Calculated properties

We ran PBEsol on ScPtAgIn (space group F$\bar{4}$3m) (remark: without LO-TO splitting) and found that its ω$_{max}$(Γ) is 212 cm^-1.

When GeSi$_{3}$ (space group I$\bar{4}$2d) (ε_[100] = +3%, uniaxial) is calculated with r²SCAN (remark: without LO-TO splitting), the ω$_{max}$(Γ) is 491 cm^-1. As measured, Si0.75Ge0.25 (diamond-type random alloy, Fd-3m) has a highest zone-centre phonon of 502 cm⁻¹ (film, 300 K, Raman scattering).

When fcc palladium (ε_[110] = +3.6%, uniaxial) is calculated with LDA, the near-Fermi-level density of states (DOS, window half-width ≈ 0.2 eV) is 2.069 states/eV per atom, the avg. Fermi velocity v$_{F}$ is 3.101 10⁵ m/s, the unscreened plasma energy averaged over polarisation directions is 7.753 eV, the orientation-averaged ρλ product is 3.928 10⁻¹⁶ Ω m², the energy relative to the unstrained structure is 6.522 meV per atom and the uniaxial stress (+ tensile, − compressive) is 3.408 GPa. Experiment gives unstrained Pd (Fm-3m) a plasma energy of 5.46 eV (Drude fit by eye to infrared optical constants).

We ran HSE06 on InGa3As4 (space group Pmm2) (-1% biaxial strain in the (010) plane) and found that its computed minimum vertical band gap is 0.939 eV, its energy relative to the unstrained structure is 2.229 meV per atom and its average of the two in-plane principal stresses (tension taken as positive) is -1.490 GPa. In the lab, In0.25Ga0.75As (alloy, F-43m) shows a band gap of 1.18 eV (film, strained on GaAs, optical measurement).

We ran r²SCAN on Na$_{2}$AlH$_{5}$ (space group P4/mmm) and found that its CBM effective mass is 0.45 m₀.

When NaBiF6 (space group P312) is calculated with HSE06, the volume is 16.4 Å3/atom. In the lab, NaBiF6 (R-3) shows a volume of 16.36 Å³/atom (diffraction).

When Eu2CdBi2 (space group Cmc21) is calculated with TASK, the computed energy band gap is 0.00 eV.

When WInO$_{4}$ (space group Cmmm) (+3% biaxial strain in (001), no Poisson relaxation) is calculated with r²SCAN (remark: without LO-TO splitting), the ω$_{max}$(Γ) is 720 cm^-1.

We ran LDA on BaPdTe (space group I4$_{1}$md) and found that its computed energy band gap is 0.29 eV.

When MgHgS$_{2}$ (space group P$\bar{4}$m2) is calculated with r²SCAN (remark: without LO-TO splitting), the ω$_{max}$(Γ) is 349 cm^-1.

When Sc$_{4}$Te$_{5}$S (space group P$\bar{1}$) is calculated with r²SCAN, the volumetric mass density is 4.974 g cm⁻³, the average nearest-neighbor distance is 2.755 Å, the lattice constant a is 6.945 Å, the unit-cell edge length b is 7.006 Å, the cell parameter along the c axis is 7.043 Å and the average distance from S to its 4 nearest neighbors is 2.655 Å.

We ran PBEsol on TiHf$_{2}$NbC$_{2}$ (space group Pm) and found that its volume is 14.6 Å3/atom.

When Ti$_{2}$PS$_{2}$ (space group C2/m) is calculated with rVV10, the near-Fermi-level density of states (DOS, window half-width ≈ 0.4 eV) is 0.495 states/eV per atom.

When AlBN$_{2}$ (space group Cm) (P = 4.5 GPa) is calculated with r2SCAN+rVV10, the volume is 8.8 Å3/atom.

We ran PBEsol on SrCaAu$_{2}$ (space group Amm2) and found that its near-Fermi-level density of states (DOS, window half-width ≈ 0.2 eV) is 0.576 states/eV per atom, its avg. Fermi velocity v$_{F}$ is 5.220 10⁵ m/s, its arithmetic mean of the Voigt and Reuss shear moduli is 20.20 GPa, its VRH-averaged elastic modulus E is 53.17 GPa, its unscreened plasma energy averaged over polarisation directions is 4.436 eV and its orientation-averaged ρλ product is 15.56 10⁻¹⁶ Ω m².

We ran HSE06 on CaScTaPt$_{2}$ (space group I$\bar{4}$m2) and found that its formation energy is -0.82 eV per atom.